DFT results

Calculations on the Ca-Mg-Rh compound Ca5Mg4Rh4 in I4/m with DFT-r2SCAN yield a density of states at the Fermi level of 0.38 per eV per atom.
Calculations on La3GdO4Cl4 in Pmm2 with DFT-r2SCAN yield a formation energy of -3.5 eV atom⁻¹.
Calculations on the Ca-Pd-Sn compound Ca2Pd3Sn in R-3m with DFT-r2SCAN yield a mean atoms-in-molecules (AIM) charge on Ca of 1.37 e, a mean atoms-in-molecules (AIM) charge on Pd of -0.87 e and a mean atoms-in-molecules (AIM) charge on Sn of -0.12 e.
Calculations on cesium protactinium oxide (Cs6PaO6) in R-3 with r2SCAN+rVV10 yield a Drude plasma energy ħΩ_p of 0.84 eV, a r.m.s. Fermi speed of 1.12 ×10⁵ m/s, a ρ0λ product of 83.3 ×10⁻¹⁶ Ω m², an ωp,min of 0.77 eV, a maximum Drude plasma frequency of 0.96 eV and an electrical resistivity times electron mean free path (ρ·λ) for transport along the best axis of 67.2 ×10⁻¹⁶ Ω m².
With DFT-r2SCAN, we obtain for ScCo2Al in Pmma a net spin moment of 0.7 μ_B/atom.
Calculations on GaUCl6 in C2/m with r2SCAN+rVV10 yield a number of 3p electrons per chlorine atom in filled states of 5.2 and an occupied Cl 3p band centre relative to the VBM of -2.43 eV.
With DFT-r2SCAN, we obtain for the Pt-Au-Zn compound PtAu7Zn4 in P-1 a formation energy of -0.2 eV atom⁻¹.
With DFT-r2SCAN, we obtain for Rh2PdPt6 in C2/m a minimum Pt–Pt interatomic distance of 2.68 Å, a shortest Rh–Pt distance of 2.68 Å and a shortest Pd–Pt distance of 2.73 Å.
With r2SCAN+rVV10, we obtain for C14H13N3O8 in P-1 an E_above_hull of 308 meV per atom, an energy of cohesion of 4.98 eV atom⁻¹ and a density of 1.75 g/cm^3.
With DFT-r2SCAN, we obtain for potassium indium rhodium oxide (K3In3RhO8) in R-3m a net spin moment of 0.1 μ_B/atom.
With DFT-r2SCAN, we obtain for 3c-Fe7Se8 a volume per atom of 18 Å3/atom. Experimentally, it has a volume of 17.27 Å³/atom (diffraction).
Calculations on the 121Sb Mössbauer spectrum of lanthanum palladium antimonide (La2Pd12Sb7) in P-3 with DFT-r2SCAN yield a ⟨δ⟩ relative to InSb of 1.51 mm/s.
Calculations on Fe3IBr7 in P1 with r2SCAN+U+rVV10 yield a mean atoms-in-molecules (AIM) basin volume for Fe of 11.1 Å^3, a mean atoms-in-molecules (AIM) basin volume for I of 37.4 Å^3 and a mean atoms-in-molecules (AIM) basin volume for Br of 33.7 Å^3.
Calculations on platinum antimonide (Pt3Sb2) in Ibam with DFT-HSE06 yield a calculated energy gap of 0.0 eV.
Calculations on the Pd-Ag-Au compound PdAgAu in C2 with DFT-r2SCAN yield a CIELAB lightness L* of 81, a CIE a* of 0.00, a b* of 5 and a colour coordinate C* (CIELAB) of 5.
Calculations on the Ca-Y-Sc compound CaY2Sc in R3m with DFT-r2SCAN yield a shortest Y–Sc distance of 3.41 Å and a minimum Ca–Ca interatomic distance of 3.58 Å.
Calculations on C15H14N4O5 in P-1 with r2SCAN+rVV10 yield a density-of-states mass of conduction electrons of 7.6 m₀, an effective conduction band density of states (300 K) of 5.3e+20 cm^-3, a CB1–CB2 separation of 0.13 eV, an effective mass of holes of 7.1 m₀, a hole DOS mass mdh of 7.7 m₀ and an effective density of states for holes at T = 300 K of 5.3e+20 cm^-3.
Calculations on Rb4Au3Cd in Pmm2 with DFT-r2SCAN yield a volume per atom of 38 Å3/atom.
Calculations on lithium tin vanadium oxide (Li3SnV4O12) in P1 with r2SCAN+U yield a number of 5s electrons per tin atom in filled states of 0.6, an occupied Sn 5s band centre relative to the VBM of -7.52 eV, a number of 5p electrons per tin atom in filled states of 0.8, an occupied Sn 5p band centre relative to the VBM of -5.29 eV, a number of 3d electrons per vanadium atom in filled states of 2.9 and an occupied V 3d band centre relative to the VBM of -4.05 eV.
With DFT-HSE06, we obtain for CsTaH2Cl8 in P-1 a calculated smallest direct gap of 4.02 eV, a calculated band gap including spin-orbit coupling of 3.91 eV and a calculated lowest direct bandgap including spin-orbit interaction of 3.96 eV.
With DFT-r2SCAN, we obtain for ZrRh6Ge3P in P-6m2 a Vzz(Zr) of -3.82 ×10²¹ V/m², a zirconium electric field gradient (EFG) asymmetry parameter of 0.00, an unsigned quadrupole coupling constant (QCC) of Zr of 16.2 MHz, a highest-frequency Zr NQR line of 4.87 MHz, a Vzz(Ge) of 9.29 ×10²¹ V/m² and a germanium electric field gradient (EFG) asymmetry parameter of 0.63.
Calculations on La2Cu3Si3 in Amm2 with DFT-r2SCAN yield a 11 component of the elastic stiffness tensor in Voigt notation of 192 GPa, a 12 component of the elastic stiffness tensor in Voigt notation of 46.9 GPa, a 13 component of the elastic stiffness tensor in Voigt notation of 69.6 GPa, a 22 component of the elastic stiffness tensor in Voigt notation of 167 GPa, a 23 component of the elastic stiffness tensor in Voigt notation of 72.0 GPa and a 33 component of the elastic stiffness tensor in Voigt notation of 170 GPa.
With r2SCAN+rVV10 shifted to the HSE06 gap, we obtain for Sr2Sb2Se5 in Ima2 a refractive index in the long-wavelength limit of 3.22, a high-frequency dielectric constant of 10.4, a real refractive index (589 nm) of 3.09, a static electronic birefringence of 0.328, a birefringence Δn at 589 nm of 1.305 and an energy at which direct absorption first reaches 1 per micrometre of 0.88 eV.
With r2SCAN+U+rVV10, we obtain for potassium chromium bromide (K3Cr2Br9) in P6_3/m a mean atoms-in-molecules (AIM) basin volume for K of 22.8 Å^3, a mean atoms-in-molecules (AIM) basin volume for Cr of 10.0 Å^3 and a mean atoms-in-molecules (AIM) basin volume for Br of 36.2 Å^3.
Calculations on strontium cobalt rhodium oxide (SrCoRhO6) in P1 with r2SCAN+U yield an average on-site plus induced spin moment μs per Co of 1 Bohr magnetons and an average on-site plus induced spin moment μs per Rh of 3 Bohr magnetons.
With r2SCAN+U, we obtain for CsNiPO4·6H2O in F-43m a log-log slope of magnetic moment versus volume of -0.02 and an inverse volume compressibility of 52.4 GPa.
Calculations on the Ti-Fe-Pt compound TiFePt6 in P4/mmm with DFT-r2SCAN yield a density of states at the Fermi level of 0.48 per eV per atom.
Calculations on AgGa(SeO3)2 in Pnma with DFT-r2SCAN yield an effective mass of holes in the b direction of 2.4 m₀, an effective hole mass parallel to a of 27 m₀ and a c-axis hole effective mass of 36 m₀.
With DFT-r2SCAN, we obtain for the Ca-Sc-Pd compound CaScPd in P4/nmm an unsigned quadrupole coupling constant (QCC) of Sc of 5.41 MHz, a highest-frequency Sc NQR line of 1.16 MHz, a Vzz(Pd) of -7.20 ×10²¹ V/m², a palladium electric field gradient (EFG) asymmetry parameter of 0.00, an unsigned quadrupole coupling constant (QCC) of Pd of 115 MHz and a highest-frequency Pd NQR line of 34.5 MHz.
With r2SCAN+U, we obtain for MoP3O9 in Cc a TCW of -0.40 K.
With DFT-HSE06, we obtain for Y2CS in P63/mmc a calculated energy gap of 0.7 eV.
With DFT-r2SCAN, we obtain for Rh4Ge3P in Pm a number of 4d electrons per rhodium atom in filled states of 8.3, an occupied Rh 4d band center relative to the Fermi level of -2.92 eV, a number of 4s electrons per germanium atom in filled states of 1.4, an occupied Ge 4s band center relative to the Fermi level of -9.08 eV, a number of 4p electrons per germanium atom in filled states of 2.6 and an occupied Ge 4p band center relative to the Fermi level of -3.83 eV.